PBEsol+SOC gives FeO (space group Cmcm) a N(E) within ~0.4 eV of EF of 0.716 states/eV per atom, a largest local spin magnetic moment μ_spin of 3.320 μB and a magnitude of the largest atomic orbital magnetic moment of 0.064 μB. Experiment gives FeO (Fm-3m) an ordered moment of 4.03 μB (for Fe, for the composition Fe₀.₉₉O, at 8 K, by neutron diffraction, on a powder).